Computed values

r2SCAN meta-GGA predicts that Ag$_{3}$ICl$_{2}$Br$_{6}$ (space group C2/m) has a V/N of 29.5 Å3/atom. r2SCAN meta-GGA predicts that Ba$_{2}$In (space group Pnma) has a V/N of 44.2 Å3/atom. r2SCAN+SOC predicts that La$_{4}$YGa$_{5}$ (space group P4/mmm) has a V/N of 25.9 Å3/atom. PET-OMAD-S (machine-learned potential) predicts that In$_{5}$GaAl$_{2}$N$_{4}$P$_{4}$ (space group Pm) has a V/N of 18.3 Å3/atom. r2SCAN meta-GGA predicts that Y$_{3}$LuW$_{4}$N$_{12}$ (space group C2) has a V/N of 15.0 Å3/atom. r2SCAN meta-GGA predicts that AgAu$_{3}$GeSb$_{3}$ (space group Pm$\bar{3}$m) has a V/N of 22.5 Å3/atom. GGA-PBEsol gives D024 ZrPd$_{3}$ a V/N of 15.6 Å3/atom. In the lab, it shows a volume of 15.74 Å³/atom (diffraction). rVV10 predicts that Ta$_{2}$NiS$_{4}$ (space group P$\bar{3}$m1) has a V/N of 17.1 Å3/atom. GGA-PBEsol gives Cu$_{5}$Pd$_{3}$Sn$_{3}$ (space group Cm) a V/N of 14.8 Å3/atom. r2SCAN meta-GGA predicts that CaNiPN (space group P4/nmm) has a V/N of 13.4 Å3/atom. PET-OMAD-S (machine-learned potential) gives Nb$_{2}$WSi$_{4}$Ge$_{2}$ (space group C2) a V/N of 14.5 Å3/atom. GGA-PBEsol predicts that Mg$_{2}$Au$_{3}$Bi (space group P4/mmm) has a V/N of 19.3 Å3/atom. GGA-PBEsol gives ZnMoN$_{2}$ (space group P6$_{3}$mc) a V/N of 10.4 Å3/atom. SevenNet-l3i5 (machine-learned potential) predicts that Ba$_{3}$CaRh$_{8}$In$_{4}$ (space group R$\bar{3}$m) has a V/N of 25.2 Å3/atom. SevenNet-l3i5 (machine-learned potential) predicts that TaNb3Ni4Si4 (space group Pm) has a V/N of 13.6 Å3/atom. PET-MAD-S 1.6+D3(BJ) (machine-learned potential) predicts that RbNaPb$_{2}$Sb$_{2}$ (space group Cm) has a V/N of 35.4 Å3/atom. r2SCAN meta-GGA predicts that Ru4Co (space group R-3m) (remark: doubtful) has a V/N of 13.2 Å3/atom. PET-OMat-S (machine-learned potential) gives Sc$_{6}$GeTe$_{2}$S$_{3}$ (space group C2) a V/N of 21.0 Å3/atom. GGA-PBEsol predicts that YCo$_{4}$Sn$_{2}$Ge$_{4}$ (space group I$\bar{4}$2m) has a V/N of 16.0 Å3/atom. PET-OMAD-S (machine-learned potential) predicts that Ta$_{2}$Ti$_{2}$Cu$_{3}$ (space group P3m1) has a V/N of 14.4 Å3/atom. r2SCAN meta-GGA gives Zr$_{2}$TaGe$_{2}$ (space group P4/mbm) a V/N of 18.4 Å3/atom. r2SCAN meta-GGA predicts that BaYAgTe$_{3}$ (space group Cmcm) has a V/N of 32.8 Å3/atom. In experiments on BaYAgTe3 (Cmcm), the volume is 31.42 Å³/atom (diffraction). PET-OMat-S (machine-learned potential) predicts that Hf$_{3}$ZrTi$_{4}$Ge$_{4}$ (space group Amm2) has a V/N of 17.8 Å3/atom. GGA-PBEsol gives La$_{5}$Zn$_{4}$Al (space group P4/mmm) a V/N of 25.4 Å3/atom.